Simulation summary

- Ba₂CeTaO₆ [#12]: r²SCAN+U saturation magnetization 0.073 T
- Ce₂Ti₂O₅S₂ [#139]: r2SCAN saturation magnetization 0.12 T, spin polarization P at the Fermi energy 78 %
- monoclinic vanadium(IV) oxide [#14]: r²SCAN+U saturation magnetization 0.39 T
- Ag2Zn2F7 [Fd-3m]: r2SCAN saturation magnetization 0.084 T, spin polarization P at the Fermi energy -100 %
- C8H20Br2CoO6 [P-1]: r²SCAN+rVV10 saturation magnetization 0.10 T
- LuVO3 [Pnma]: r²SCAN+U saturation magnetization 0.43 T
- FeSnRuO6 [P42nm]: r²SCAN+U saturation magnetization 0.23 T, spin polarization P at the Fermi energy -27 %
- Mn2CoAl [F-43m]: r2SCAN saturation magnetization 0.46 T, spin polarization P at the Fermi energy 71 % [lab value: net moment 0.482 μB/atom (on a polycrystal)]
- pyrochlore Lu₂V₂O₇: r²SCAN+U saturation magnetization 0.19 T [lab value: saturation moment per atom 0.169 μB (pyrochlore, 4.2 K)]
- V3Te4 [C2/m]: r2SCAN saturation magnetization 0.48 T, spin polarization P at the Fermi energy 98 %
- orthorhombic yttrium nickelate: r²SCAN+U saturation magnetization 0.22 T, spin polarization P at the Fermi energy 100 %
- MnSn₂F₆ [#15]: r²SCAN+U+rVV10 saturation magnetization 0.38 T
- Co₂FeGa [#123]: r2SCAN saturation magnetization 1.30 T, spin polarization P at the Fermi energy 6 % [lab value: Co2FeGa (Fm-3m): saturation moment per atom 1.29 μB]
- Ca5Ir3O12 [P-62m]: r2SCAN saturation magnetization 0.079 T, spin polarization P at the Fermi energy -35 %
- Mn₃Cr₂Si₃O₁₂ garnet: r²SCAN+U saturation magnetization 1.20 T
- Hf₆VSb₂ [#189]: r2SCAN saturation magnetization 0.062 T, spin polarization P at the Fermi energy 30 %
- V₂O₃F [#74]: r²SCAN+U saturation magnetization 0.55 T
- CsW2O6 [Fd-3m]: r2SCAN saturation magnetization 0.085 T, spin polarization P at the Fermi energy 100 %
- Fe₂AlB₂ [#65]: r2SCAN saturation magnetization 0.77 T, spin polarization P at the Fermi energy 77 % [lab value: saturation moment per atom 0.5 μB (orthorhombic AlFe2B2 type, powder, SQUID magnetometry)]
- Mn3Ni2 [P4/mmm]: r2SCAN saturation magnetization 1.73 T, spin polarization P at the Fermi energy -7 %
- europium diiodide (EuI₂) [#62]: r²SCAN+rVV10 saturation magnetization 0.67 T
- MnFe₇ [#139]: r2SCAN saturation magnetization 2.67 T, spin polarization P at the Fermi energy -61 %
- Ba₄Ir₃O₁₀ [#64]: r2SCAN saturation magnetization 0.046 T, spin polarization P at the Fermi energy -97 %
- 9R-barium ruthenium trioxide: r2SCAN saturation magnetization 0.11 T, spin polarization P at the Fermi energy -93 % [lab value: BaRuO3 (3C cubic perovskite, Pm-3m): saturation moment per atom 0.16 μB]